{"formula": "P2Pd8Sb", "sg": "C2/m, no. 12", "xc": "PET-MAD-S 1.6 (machine-learned potential)", "mean atomic volume [A^3/atom]": 15.4}
{"formula": "orthorhombic perovskite calcium zirconium oxide", "xc": "DFT (PBEsol)", "median optical transition energy E_med [eV]": 7.917}
{"formula": "AgIn2Sb", "sg": "Amm2, no. 38", "case": "same cell size and shape as In2AuSb", "xc": "DFT (r2SCAN)", "remark": "doubtful", "N(E) within ~0.2 eV of EF [states/eV per atom]": 0.322}
{"formula": "2H-tungsten disulphide", "xc": "GFN1-xTB (tight binding)", "remark": "doubtful: it relaxed to a cell whose proportions differ from the given one's by over 8%", "mean atomic volume [A^3/atom]": 17.1, "measured": "volume = 17.68 Å³/atom (diffraction)"}
{"formula": "CeSF", "sg": "P4/nmm", "xc": "mTASK", "reflectance at 589 nm [%]": 13.41, "index of refraction n for 589 nm light": 2.155, "imaginary refractive index (589 nm)": 0.039, "index of refraction n for 193 nm light": 2.433, "imaginary refractive index (193 nm)": 0.570, "measured": "refractive index = 2.03 (tetragonal, PbFCl type, least principal value, immersion)"}
{"formula": "C10H10F6ClN2P", "sg": "C2/m, no. 12", "xc": "HSE06+D3", "mean atomic volume [A^3/atom]": 11.7}
{"formula": "CsCuF4", "sg": "P4/mmm, no. 123", "xc": "RPA@r²SCAN", "formation energy from the elements [eV/atom]": -1.96}
{"formula": "Bi6S2Se4Te3", "sg": "C2/m, no. 12", "xc": "PET-MAD-S 1.6+D3(BJ) (machine-learned potential)", "mean atomic volume [A^3/atom]": 30.1}
{"formula": "magnesium tin nitride (MgSnN2)", "sg": "R-3m, no. 166", "xc": "DFT (r2SCAN)", "bulk modulus B0 [GPa]": 177}
{"formula": "C3H12GaN", "sg": "R3m, no. 160", "case": "2 GPa", "xc": "HSE06+D3", "mean atomic volume [A^3/atom]": 8.1, "measured": "C3H12GaN (R3m) at ambient pressure: volume = 9.78 Å³/atom (150 K, diffraction)"}
{"formula": "WNb3S7Te", "sg": "Pm", "xc": "DFT-LDA", "N(E) within ~0.4 eV of EF [states/eV per atom]": 0.612}
{"formula": "LiCaFeO3", "sg": "C2", "xc": "PET-OMat-S (machine-learned potential)", "bulk modulus B0 [GPa]": 101}
{"formula": "NiPt2Ti3", "sg": "R3m, no. 160", "xc": "PET-OMat-S (machine-learned potential)", "mean atomic volume [A^3/atom]": 18.0}
{"formula": "NiTa7", "sg": "I4/mmm, no. 139", "xc": "LAK", "N(E) within ~0.2 eV of EF [states/eV per atom]": 0.702}
{"formula": "Au5CdP", "sg": "P4/mmm, no. 123", "xc": "DFT (r2SCAN)", "lowest zone-center optical phonon frequency (negative if imaginary) [1/cm]": 42.61}
{"formula": "Mg2NY6", "sg": "Fm-3m, no. 225", "case": "(001) plane strained biaxially by -0.8%", "xc": "r²SCAN+SOC", "N(E) within ~0.2 eV of EF [states/eV per atom]": 0.805, "strain energy Es [meV per atom]": 1.197, "avg. in-plane stress (+ = tension) [GPa]": -0.837}